[DFT-r2SCAN] Cu2ZrCl6 [R-3] (remark: doubtful: it includes the strain energy of another functional's geometry): formation energy = -1.42 eV/atom
[DFT-r2SCAN] ZrTi3Ag4 [P4mm]: formation energy = -0.04 eV/atom
[DFT-r2SCAN] Sc3InAlN5 (scandium indium aluminum nitride) [R3m, no. 160]: formation energy = -1.51 eV/atom
[DFT (LDA)] Cs2ScInBr6 (cesium scandium indium bromide) [R-3, no. 148] (remark: doubtful: it includes the strain energy of another functional's geometry): formation energy = -1.81 eV/atom
[DFT-PBEsol] SnAgCuBeTe4 [I-4, no. 82]: formation energy = -0.13 eV/atom
[DFT (LDA)] CdSnSeTe [Pmn21, no. 31]: formation energy = -0.32 eV/atom
[DFT-PBEsol] Mg4ZnCd3Hg4 [P-43m]: formation energy = -0.04 eV/atom
[DFT (LDA)] SnCdNa2Se2S2 [C2, no. 5] (remark: doubtful: it includes the strain energy of another functional's geometry): formation energy = -0.75 eV/atom
[rVV10] PtSnS2Se2 [P-6m2, no. 187]: formation energy = -0.10 eV/atom
[DFT-PBEsol] K3CuO2 (potassium copper oxide) [Ibam, no. 72]: formation energy = -1.00 eV/atom
[AM05] intermetallic Sc3IrGa2Al3 [P-62m, no. 189]: formation energy = -0.79 eV/atom
[DFT-PBEsol] SbNbO4 [P21/c, no. 14]: formation energy = -2.14 eV/atom
[DFT-HSE06] GaCu2BSe4 [I-4, no. 82]: formation energy = -0.43 eV/atom
[DFT-r2SCAN] VMoC2 (vanadium molybdenum carbide) [R3m, no. 160]: formation energy = -0.37 eV/atom
[SCAN] HfTi5C6 [P-3m1] (remark: doubtful: it includes the strain energy of another functional's geometry): formation energy = -1.02 eV/atom
[WC] PbCaS2 (lead calcium sulfide) [R-3m, no. 166]: formation energy = -1.47 eV/atom
[PET-OMat-S (machine-learned potential)] Hf2ZrLiN (hafnium zirconium lithium nitride) [P4/mmm, no. 123]: formation energy = -0.58 eV/atom
[MS-B86bl] intermetallic LaTi2NiPd [I4mm, no. 107]: formation energy = -0.36 eV/atom
[MACE-MPA-0 (machine-learned potential)] intermetallic BaSr2Ca2Mg [I-4m2, no. 119]: formation energy = 0.00 eV/atom
[r2SCAN+D4] SrGa4Se7 [C2/c] (remark: doubtful: it includes the strain energy of another functional's geometry): formation energy = -0.94 eV/atom
[DFT-PBEsol] Ga2In2Sc4SrBa [Amm2, no. 38]: formation energy = -0.30 eV/atom
[DFT-r2SCAN] intermetallic V2Cu3Pd3 [C222, no. 21] (remark: not the ground state): formation energy = -0.13 eV/atom
[MS-B86bl] HfSn3S8 (hafnium tin sulfide) [P2, no. 3]: formation energy = -0.44 eV/atom
[DFT-PBEsol] delta-PbCsI3 [Pnma, no. 62]: formation energy = -1.21 eV/atom; vs experiment: formation enthalpy -1.117 eV/atom (solution calorimetry in DMSO)
[DFT-r2SCAN] AlGa3N2Sb2 [Cm, no. 8]: formation energy = -0.31 eV/atom
[DFT-r2SCAN] intermetallic NbPd5Zn [P4/mmm, no. 123]: formation energy = -0.42 eV/atom
[DFT-HSE06] Fr2MnI6 [Fm-3m]: formation energy = -1.05 eV/atom
[rVV10] Ge3Bi2Se2Te4 [R3m]: formation energy = -0.16 eV/atom
[PET-OMat-S (machine-learned potential)] intermetallic TiZrMoIr [F-43m, no. 216]: formation energy = -0.54 eV/atom
[rSCAN] Ru2AuAl3 [P4/mmm] (remark: doubtful: it includes the strain energy of another functional's geometry): formation energy = -0.67 eV/atom
[SCAN] intermetallic ScCu4Al [F-43m, no. 216] (remark: doubtful: it includes the strain energy of another functional's geometry): formation energy = -0.36 eV/atom
[SCAN] intermetallic TaVMoCu [F-43m, no. 216]: formation energy = 0.06 eV/atom